alpha-cobalt (space group P63/mmc) was studied in PBEsol, where its lowest optical-branch frequency at the BZ center (negative for an imaginary mode) equals 161.9 cm-1.
Within PBEsol, EuBi3 (space group P4/mmm) is found to have a max. Γ phonon freq. (computed cell) of 99.64 cm-1 and a maximum spin magnetic moment on a single atom of 6.799 Bohr magnetons.
MgSc2C2 (space group P-3m1) was studied in PBE, where its atomic volume equals 13.5 Å³ per atom.
Within PBE, Ba2Mn3As4 (space group I222) is found to have a net magnetization of 0.12 μB/atom.
ordered ScIn0.5Ga0.5O3 (space group P-3m1) was studied in PBEsol, where its atomic volume equals 12.2 Å³ per atom.
Within PBEsol, hcp vanadium is found to have an atomic volume of 13.3 Å³ per atom. In experiments on V (Im-3m), the volume is 13.86 Å³/atom (diffraction).
Ti4Co7Ge6 (space group Im-3m) was studied in LDA (remark: doubtful), where its DOS within ~0.4 eV of EF equals 0.590 states/eV per atom.
KCo2In9 (space group P6/mmm) (+1.5% biaxial strain in the (10-10) plane) was studied in PBEsol, where its atomic volume equals 23.2 Å³ per atom. Experimentally, unstrained KCo2In9 (P6/mmm) has a volume of 23.63 Å³/atom (293 K, diffraction).
Within PET-OMAD-S (machine-learned potential), quartz (silicon dioxide) (space group P3221) is found to have a K0 of 34 GPa. Experiment gives it a bulk modulus of 37.7 GPa (α-quartz).
barium monoferrite (BaFe2S4) (space group I4/m) (+0.8% biaxial strain in the (001) plane) was studied in PBE, where its mh* (harmonic average over directions) equals 2.254 m0, its maximum spin magnetic moment on a single atom equals 2.607 Bohr magnetons, its E(ε) − E(0) equals 0.428 meV per atom and its mean biaxial stress (tension positive) equals 0.542 GPa.
HfPtSe2Te2 (space group P2/m) (at 2 GPa) was studied in PBE+D3(BJ), where its DOS within ~0.2 eV of EF equals 0.328 states/eV per atom.
Within PBE, Fe6Co5Ni (space group Pmmm) (+4.5% shear strain between [010] and [100]) is found to have a net magnetization of 2.14 μB/atom.
Within CHGNet 0.3.0 (machine-learned potential), ordered Mg0.5Cd0.5Cu2SiSe4 (space group Pm) (+2% biaxial strain in the (001) plane, other dimensions held) is found to have an E(ε) − E(0) of 6.437 meV per atom and a mean biaxial stress (tension positive) of 2.145 GPa.
CaPbRu2O6 (space group Imm2) was studied in MACE-MPA-0 (machine-learned potential), where its Voigt–Reuss–Hill shear modulus equals 44.73 GPa, its modulus of elasticity (Hill average) equals 122.5 GPa, its isotropic Poisson ratio (VRH) equals 0.370, its longitudinal sound speed in the polycrystalline material equals 5.430 km/s, its polycrystalline shear wave velocity equals 2.469 km/s and its θD^el equals 358.6 K.
Within PBE, Sc2TiBiO6 (space group R3) is found to have a unit-cell parameter a of 5.500 Å, a c of 14.56 Å, a volumetric mass density of 5.780 g/cm³ and a mean nearest-neighbour (NN) spacing of 2.056 Å.
SnSiO4 (space group F222) (-2% biaxial strain in the (001) plane) was studied in rigid-ion Morse (force field), where its atomic volume equals 17.9 Å³ per atom.
Within PBEsol, SiWO5 (space group Pmma) is found to have an atomic volume of 11.5 Å³ per atom.
yttrium niobate (space group P21/c) (-1.2% biaxial strain in the (001) plane) was studied in r2SCAN, where its E(ε) − E(0) equals 3.747 meV per atom and its mean biaxial stress (tension positive) equals -3.591 GPa.
Within rigid-ion Morse (force field), ordered Mg0.5Zn0.5O (space group Pmc21) is found to have an energy relative to the Cm ordering of -0.674 meV per atom.
Within PBE, Cs4TiGeCl12 (space group R-3m) (at 2 GPa) (remark: doubtful) is found to have a mh* (harmonic average over directions) of 1.777 m0.
MgLa2O4 (space group I4/mmm) (-0.8% biaxial strain in the (001) plane) was studied in r2SCAN, where its E(ε) − E(0) equals 1.586 meV per atom and its mean biaxial stress (tension positive) equals -2.151 GPa.
Within PBE, K2Fe2Co (space group Cmce) is found to have a net magnetization of 0.00 μB/atom.
Bi3Se4 (space group R-3m) (+0.8% uniaxial strain along [1-100]) was studied in PBE+D3(BJ), where its atomic volume equals 28.3 Å³ per atom. As measured, unstrained Bi3Se4 (R-3m) has a volume of 29.67 Å³/atom (diffraction).
Within PBE, ordered Sc0.5In0.25Al0.25N (space group C2/m) is found to have an atomic volume of 11.2 Å³ per atom.
Within PBE, ordered Ge0.5Si0.5O2 (space group P63) (at 12 GPa) is found to have a volumetric strain of -16.88 %.
Within r2SCAN, tetraindium triselenide (space group Pnnm) (+3.6% biaxial strain in the (001) plane) is found to have a calculated VBM–CBM gap of 0.36 eV. Experimentally, unstrained In4Se3 (orthorhombic, Pnnm) has a band gap of 0.64 eV (direct).
A15 Ta3Sn (+1.2% biaxial strain in the (001) plane) was studied in PBEsol, where its atomic volume equals 18.5 Å³ per atom. Measurements on unstrained Ta3Sn (Pm-3n) find a volume of 18.36 Å³/atom (diffraction).
BAl3As4 (space group Amm2) was studied in LDA (remark: doubtful: it includes the strain energy of another functional's geometry), where its enthalpy of formation equals -0.19 eV atom⁻¹.
h-boron nitride (space group P63/mmc) (started as P63/mmc) was studied in r2SCAN (remark: doubtful: it includes the strain energy of another functional's geometry), where its ΔE relative to P-6m2 equals 1.76 meV per atom.
AgCuIn4 (space group I422) (+2% uniaxial strain along [001]) was studied in vdW-DF-C09, where its atomic volume equals 20.9 Å³ per atom.
CsVRe2O8 (space group P-3m1) was studied in PBE+U, where its enthalpy of formation equals -2.19 eV atom⁻¹.
Within MACE-MPA-0 (machine-learned potential), Cu3HgC (space group Pm-3m) (+2.4% biaxial strain in the (001) plane) is found to have an atomic volume of 13.2 Å³ per atom.